First-principles data

HSE gives LaAlGe2 (P-3m1) a ΔEf of -0.6 eV per atom.
HISS gives ordered AgGaS1.5Se0.5 (C2) a lowest optical-branch frequency at the BZ center (negative for an imaginary mode) of 39.81 cm⁻¹.
HSE gives Zn2Hg4Se3S3 (P1) a computed minimum direct band gap of 0.870 eV and a hole effective mass (harmonic mean over directions) of 0.198 m0.
GGA-PBEsol gives ordered Sr0.5Ca0.5O (I4_1/amd) (uniaxial [110] strain of +3%, laterally clamped) a total energy per atom referenced to zero strain of 7.559 meV atom⁻¹ and a uniaxial stress (+ tensile, − compressive) of 5.162 GPa.
LDA predicts that Sr2BN2H (R-3m) has a ΔEf of -1.3 eV per atom.
GGA-PBEsol predicts that ordered Cs0.5Na0.5LiTe (P4mm) has a computed minimum direct band gap of 1.859 eV.
HSE predicts that CuPt-ordered Ga0.5Al0.5As (remark: doubtful: it includes the strain energy of another functional's geometry) has a ΔEf of -0.6 eV per atom.
OFR2 gives NiTeSe (P3m1) a density of states N(E) averaged over approximately EF ± 0.2 eV of 0.470 states/eV per atom and a mean carrier speed at the Fermi energy of 5.204 10⁵ m/s.
HSE06+BSE gives LiLuRuH6 (F-43m) (remark: doubtful) a binding energy of the lowest zero-momentum exciton of 0.634 eV and an index of refraction n at a wavelength of 589 nm accounting for electron-hole attraction of 2.432.
BEEF-vdW predicts that TaNbW2Mo8 (P-1) has a density of states N(E) averaged over approximately EF ± 0.4 eV of 0.531 states/eV per atom.
DD-RSH-CAM predicts that ordered Mg0.5Cd0.25Hg0.25Se (Pm) (biaxially strained by +0.5% in the (100) plane) has a computed band gap of 2.3 eV.
GGA-PBEsol gives ordered RaMg2Se2.5S0.5 (C2) a V/N of 26 Å³/atom.
PET-OMAD-S (machine-learned potential) predicts that Ga5As4Sb (Imm2) has a ΔEf of -0.3 eV per atom.
GGA-PBEsol gives ZnS (P3m1) (remark: without LO-TO splitting) a top zone-centre optical mode of 339 cm⁻¹. In the lab, ZnS (F-43m) shows a highest zone-centre phonon of 277 cm⁻¹ (Raman scattering at room temperature).
GGA-PBEsol predicts that BaLi2Se2 (I4/mmm) has a low-frequency dielectric constant of 17.
DD-r²SCANH gives ordered In0.2Ga0.8P0.4As0.6 (R3m) (under 4 GPa pressure) a computed minimum direct band gap of 1.784 eV.
r²SCAN gives ordered CuIn0.5Al0.5S1.5Se0.5 (P1) (remark: without LO-TO splitting) a top zone-centre optical mode of 422 cm⁻¹.
GGA-PBEsol gives Li2Ba2ZrS5 (C2/m) (biaxially strained by -0.5% in the (001) plane) (remark: without LO-TO splitting) a top zone-centre optical mode of 462 cm⁻¹.
r²SCAN+rVV10 predicts that Fe2Co2Al (R-3m) has a ΔEf of -0.3 eV per atom.
HSE gives InAl2GaBAs5 (Cm) a computed minimum direct band gap of 1.296 eV.
PET-OMat-S (machine-learned potential) gives TiPtCuIn (F-43m) a ΔEf of -0.5 eV per atom.
r²SCAN predicts that Ca2P2O7 (C2/m) has a lowest optical-branch frequency at the BZ center (negative for an imaginary mode) of 90.62 cm⁻¹, an average ε∞ of 2.638 and a polarization-averaged long-wavelength refractive index of 1.624. Experimentally, Ca2P2O7 (phase not stated) has a refractive index of 1.6.
GGA-PBEsol gives Pt3Cu (P6_3/mmc) a 300 K lattice-scattering resistivity in the basal plane of 12.07 micro-ohm cm, a phonon contribution to the c-axis resistivity at 300 K of 11.41 micro-ohm cm, a λ of 0.384 and an electron mean free path (EMFP) at 300 K of 6.361 nm.
r²SCAN predicts that KRbLaYTe4 (P2/m) (biaxially strained by -1.6% in the (001) plane) has a lowest optical-branch frequency at the BZ center (negative for an imaginary mode) of 47.85 cm⁻¹.
GGA-PBEsol predicts that Mn2AlGe (I4mm) (remark: without LO-TO splitting) has a top zone-centre optical mode of 433 cm⁻¹.
GGA-PBEsol gives NaLiZnSeS (Cm) an isotropic aggregate VP of 4.405 km/s, a polycrystalline shear wave velocity of 2.516 km/s and a Debye temperature derived from elastic moduli of 310.8 K.
HSE predicts that K4Pd2S3O3 (Cm) has a maximum zone-centre vibrational frequency of the computational cell of 462.3 cm⁻¹ and a mixing energy relative to K2PdO3 and K2PdS3 in the C2/m structure of 90.46 meV atom⁻¹.
GGA-PBEsol predicts that TaNb3CN3 (P4mm) has a lowest optical-branch frequency at the BZ center (negative for an imaginary mode) of 93.49 cm⁻¹.
WC predicts that LaPt3Zn2 (P6/mmm) has a computed band gap of 0.0 eV.
GGA-PBEsol predicts that Pb2SnSTe2 (P3m1) (under 6 GPa pressure) has a V/N of 27 Å³/atom.
r²SCAN gives ordered RaCu2As0.5P1.5 (Amm2) a density of states N(E) averaged over approximately EF ± 0.2 eV of 0.532 states/eV per atom.
GGA-PBEsol predicts that LiTiPdIn (F-43m) has a hole effective mass (harmonic mean over directions) of 1.025 m0, a GH of 58.89 GPa, a Hill Young's modulus EH of 151.4 GPa, an elastic stiffness constant C11 of 159.6 GPa and an elastic stiffness constant C12 of 96.91 GPa.